Task: estimate the PBE result for ordered Hf0.25Zr0.75O2 (Pmm2, #25).
Answer: ΔEf -3.39 eV atom⁻¹

Task: estimate the LDA result for ordered In0.8Al0.2As0.2Sb0.8 (P4mm, #99).
Answer: DOS within ~0.2 eV of EF 0.453 states/eV per atom

Task: estimate the PBEsol result for Ti2SnPb3O9 (Pm, #6) (remark: doubtful).
Answer: electron band mass 2.85 m0

Task: estimate the LDA result for beta-MgCl2 (P-3m1, #164) (biaxially strained by +1.5% in the (0001) plane).
Answer: lowest zone-center optical phonon frequency (negative if imaginary) 163.5 cm⁻¹

Task: estimate the LDA result for Sc5YN6 (P-3m1, #164).
Answer: DOS within ~0.4 eV of EF 0.048 states/eV per atom

Q: What does r²SCAN give for Ag3Cu3Sn2 (Pmm2) (-1% biaxial strain in the (001) plane)?
A: The V/N is 16.5 Å³ per atom.

Q: What does revPBE+D3(BJ) give for ordered Ga0.5Al0.5As (Cm, #8) (-0.75% [100] uniaxial strain)?
A: The computed Eg^dir is 1.331 eV.

Q: What does RPBE give for YAgCs2Cl6 (Fm-3m, #225)?
A: The average ε∞ is 3.178, the long-wavelength refractive index n∞ averaged over polarisation directions is 1.782 and the Δn (ne − no) is 0.000.

Q: What does PBE give for wurtzite AlAs?
A: The electron band mass is 0.19 m0.
Experiment gives AlAs (F-43m) an electron mass of 0.71 m_e (low temperature).

Q: What does PET-MAD-S 1.6 (machine-learned potential) give for Cd4Au (Ccce, #68)?
A: The ΔEf is -0.05 eV atom⁻¹.

Task: estimate the AM05 result for ordered Ga0.25In0.25Al0.5N (P2/m, #10).
Answer: computed energy band gap 1.36 eV

Task: estimate the LAK result for an ultrathin sheet of ScSbSeTe2 (remark: doubtful).
Answer: electron affinity (EA) 5.07 eV

Q: What does PBE give for Sn2PbBaO6 (Amm2, #38)?
A: The lowest zone-center optical phonon frequency (negative if imaginary) is -34.65 cm⁻¹, the average ε∞ is 5.456 and the long-wavelength refractive index n∞ averaged over polarisation directions is 2.336.

Task: estimate the rev-vdW-DF2 result for Sc2Ge2Te5 (P-3m1).
Answer: V/N 28.5 Å³ per atom

Task: estimate the revPBE result for HfWCN (P4/mmm, #123) (using the TiHfCN cell parameters).
Answer: DOS within ~0.2 eV of EF 0.486 states/eV per atom and mean Fermi velocity ⟨vF⟩ 6.497 10⁵ m/s

Q: What does PBEsol give for TiS (R-3m, #166)?
A: The V/N is 14.6 Å³ per atom.
Experiment gives it a volume of 14.86 Å³/atom (diffraction).

Q: What does PET-OMat-S (machine-learned potential) give for rock-salt LaSb?
A: The B0 is 50 GPa.
When it is measured, the bulk modulus is 71.5 GPa (powder, high-pressure X-ray diffraction).

Task: estimate the PBE result for Y2CsCAs (P4mm, #99) (biaxially strained by +1% in the (001) plane).
Answer: computed energy band gap 0.43 eV

Q: What does rev-vdW-DF2 give for WSSe (R3m)?
A: The V/N is 19.4 Å³ per atom.

Q: What does PET-OMat-S (machine-learned potential) give for an ultrathin sheet of WS2 (in-plane uniaxial ε = +3.2%, ⊥ shortest lattice translation, other dimensions kept constant)?
A: The lowest zone-center optical phonon frequency (negative if imaginary) is 278.7 cm⁻¹.

Q: What does optB88-vdW give for Co3Sn2S2 (R-3m)?
A: The largest local magnetic moment (spin contribution) is 0.334 μ_B.
Experimentally, it has an ordered moment of 0.3 μB (rhombohedral shandite, for Co, earlier transport measurements as cited).

Q: What does PBEsol give for Hg4ZnS5 (R3m)?
A: The density ρ is 7.053 g/cm3, the mean nearest-neighbor separation is 2.473 Å, the cell length a is 4.079 Å, the lattice constant c is 50.40 Å and the avg. NN distance at the S site (4 neighbors) is 2.508 Å.

Task: estimate the PBEsol result for NbSiP (P4/nmm, #129).
Answer: B0 183 GPa

Task: estimate the r²SCAN result for ordered Ga0.8Al0.2P0.2As0.8 (R3m, #160) (remark: doubtful: it includes the strain energy of another functional's geometry).
Answer: ΔEf -0.50 eV atom⁻¹

Q: What does PBE+D3(BJ) give for SnTiS4 (P3m1, #156)?
A: The B0 is 40 GPa.

Task: estimate the LDA result for MoSnS2Se2 (P-6m2, #187) (biaxially strained by +1% in the (0001) plane).
Answer: lowest zone-center optical phonon frequency (negative if imaginary) 34.00 cm⁻¹

Q: What does PBEsol give for rhodochrosite (MnCO3) (R-3c)?
A: The V/N is 10.0 Å³ per atom.
In the lab, it shows a volume of 10.29 Å³/atom (295 K, diffraction).

Task: estimate the LDA result for Pd3CoGeSi3 (Pm, #6) (biaxially strained by +2% in the (001) plane).
Answer: DOS within ~0.2 eV of EF 0.282 states/eV per atom, strain-induced change in total energy 8.305 meV/atom and avg. in-plane stress (+ = tension) 4.765 GPa

Q: What does PBEsol give for VCoSr2O6 (P4/mmm, #123) (at 4 GPa)?
A: The total magnetic moment per atom is 0.18 Bohr magnetons per atom.

Task: estimate the PET-OMat-S (machine-learned potential) result for Ni3Ir3GeSi2 (P-6, #174).
Answer: B0 220 GPa

Task: estimate the PBE result for Si2GeO6 (C222, #21) (-0.8% [100] uniaxial strain).
Answer: cell length a 5.126 Å, b 9.114 Å, lattice constant c 5.724 Å, density ρ 2.792 g/cm3, mean nearest-neighbor separation 1.636 Å and shortest bond length from Ge to its first coordination sphere 1.744 Å

Task: estimate the HSE06@PBE result for TaLi5O5 (C2/m, #12).
Answer: computed energy band gap 5.60 eV